Calculated properties

Calculations on ScSn₂NbO₆ in Amm2 with RPBE yield a m_h* (harmonic average over directions) of 0.615 m_e. With PBE+D3(BJ), we obtain for HfSSe in P-3m1 (under an applied pressure of 8 GPa) (remark: without LO-TO splitting) a highest Γ-point phonon frequency of 352 cm⁻¹. Calculations on Mg4SSeTe2 in Pm with SevenNet-0 (machine-learned potential) yield a G_Hill of 15.58 GPa, a Young's modulus (Voigt–Reuss–Hill average) of 41.31 GPa, a Voigt-Reuss-Hill Poisson ratio ν_VRH of 0.326, a polycrystalline P-wave velocity of 4.290 km/s, an isotropic aggregate V_S of 2.180 km/s and a Debye temperature derived from elastic moduli of 235.8 K. With DFT-PBEsol, we obtain for NiCoSi₄ in P4/mmm an enthalpy of formation of -0.6 eV per atom. Experimentally, unstrained AlAs (F-43m) has a smallest direct gap of 3.02 eV (298 K, at zone centre). With PBE0@PBE, we obtain for wurtzite aluminium arsenide in P6₃mc (lattice fixed to that of GaAs) a theoretical minimum direct energy gap of 3.201 eV. Experimentally, Cu2O (Pn-3m) has an electron mass of 1 m_e (cuprite, single crystal, 1.2 K, magneto-absorption up to 32 T with exciton level fit). Calculations on cuprite red copper oxide with DFT (LDA) yield an average electron effective mass of 0.97 m_e. With HSE06@PBE, we obtain for sinoite (disilicon dinitride oxide) ((001) biaxial strain, ε_∥ = -4.5%, ε_⊥ = 0) a theoretical minimum direct energy gap of 7.360 eV. Calculations on LiPO3 in R3m with GW (G0W0@PBEsol) yield a theoretical band-gap energy of 6.5 eV. Calculations on NaFe4Sb12 in Im-3 (+1.5% biaxial strain in the (001) plane) with SevenNet-l3i5 (machine-learned potential) yield an average volume per atom of 23 Å3/atom. As measured, InTe (I4/mcm) has a bulk modulus of 28.7 GPa (high-pressure diffraction). With PET-MAD-S 1.6+D3(BJ) (machine-learned potential), we obtain for InTe in P-6m2 an incompressibility of 26 GPa. Calculations on Sr₂HfTiO₆ in Pmm2 ((010) in-plane biaxial strain of +3%) with DFT (r2SCAN) yield a distance from Ti to its farthest first-shell neighbor of 2.365 Å and an out-of-plane strain normal to (010) of -1.681 %. In the lab, Ni3Pb2S2 (R-3m) shows a volume of 17.51 Å³/atom (diffraction). Calculations on shandite Ni₃Pb₂S₂ with SevenNet-l3i5 (machine-learned potential) yield an average volume per atom of 18 Å3/atom. Calculations on double perovskite Cs₂AgInF₆ in Fm-3m (-1.5% [001] uniaxial strain) with DFT (r2SCAN) yield an average volume per atom of 18 Å3/atom. Calculations on CaCuV₄O₁₂ in P-1 ((001) in-plane biaxial strain of -0.75%) with DFT-PBE (remark: doubtful) yield a m_h* (harmonic average over directions) of 3.944 m_e. Calculations on beta-titanium with MACE-MPA-0 (machine-learned potential) yield an elastic constant C11 of 71.15 GPa, an elastic constant C12 of 94.92 GPa and an elastic constant C44 of 31.87 GPa. Calculations on PbGe₂SiO₈ in C2 (+1% [100] uniaxial strain) with HSEsol yield a theoretical minimum direct energy gap of 3.179 eV. With PET-OMAD-S (machine-learned potential), we obtain for Ti₂ZrMoSi₄ in Pm (uniaxial strain ∥ [001]: -3%, transverse dimensions constant) a strain-induced change in total energy of 10.34 meV per atom and an applied uniaxial stress (σ > 0 for tension) of -7.506 GPa. Calculations on 1T-tantalum(IV) selenide ((0001) in-plane biaxial strain of -3%) with PBE+D3(BJ) (remark: without LO-TO splitting) yield a highest Γ-point phonon frequency of 279 cm⁻¹. With PW91, we obtain for YAg₂B₂C in I4/mmm an electronic DOS in a window of about ±0.2 eV centered on the Fermi energy of 0.261 states/eV per atom. Calculations on O3-NaRhO₂ ((0001) in-plane biaxial strain of +1.5%) with DFT-PBEsol yield a strain-induced change in total energy of 4.325 meV per atom and a mean in-plane normal stress in the tension-positive convention of 4.533 GPa. With PET-MAD-S 1.6+D3(BJ) (machine-learned potential), we obtain for AlScInN₃ in Imm2 (remark: without LO-TO splitting) a highest Γ-point phonon frequency of 640 cm⁻¹. With GFN1-xTB (tight binding), we obtain for WMo₃S₆Se₂ in Cm (under an applied pressure of 1.5 GPa) (remark: doubtful: it relaxed to a cell whose proportions differ from the given one's by over 8%) an average volume per atom of 18 Å3/atom. Calculations on Al2PAs in Pm with HSEsol yield a theoretical band-gap energy of 1.8 eV. As measured, SiO2 (amorphous) has an electron mass of 0.5 m_e (film, tunnelling effective mass, thermally grown thin oxide, Fowler-Nordheim tunnelling). With WC, we obtain for silicon(IV) oxide in Ima2 ((001) in-plane biaxial strain of +1%) an average electron effective mass of 1.25 m_e. Calculations on V₃NbS₄Se₄ in P-6m2 with DFT-PBE yield a magnetic moment per atom of 0.2 μB/atom. Calculations on InGa3Se4 in P3m1 with PBEsol+D3(BJ) (remark: doubtful: it includes the strain energy of another functional's geometry) yield an enthalpy of formation of -0.5 eV per atom. Calculations on SrCd₂O₃ in Cmmm with DFT-PBEsol yield an enthalpy of formation of -1.5 eV per atom. With PET-MAD-S 1.6 (machine-learned potential), we obtain for ordered Si₀.₅Sn₀.₅ in Pmma ((100) biaxial strain, ε_∥ = -3.6%, ε_⊥ = 0) a strain-induced change in total energy of 33.28 meV per atom and a mean in-plane normal stress in the tension-positive convention of -5.918 GPa. With PW91, we obtain for CaF2-type cobalt disilicide an electronic DOS in a window of about ±0.2 eV centered on the Fermi energy of 0.357 states/eV per atom and an average Fermi velocity of 7.300 10⁵ m/s. Calculations on Ga₂AlN₃ in P6₃mc with HSEsol (remark: doubtful: it includes the strain energy of another functional's geometry) yield an energy relative to the P3m1 ordering with 33% unlike pairs of 0.091 meV per atom. With DFT-PBEsol, we obtain for argutite (germanium(IV) oxide) a lowest optical-branch frequency at the BZ center (negative for an imaginary mode) of 147.9 cm⁻¹. With DFT-PBEsol, we obtain for Pt4MgPb in P-6m2 (at 10 GPa) an electronic DOS in a window of about ±0.2 eV centered on the Fermi energy of 0.356 states/eV per atom.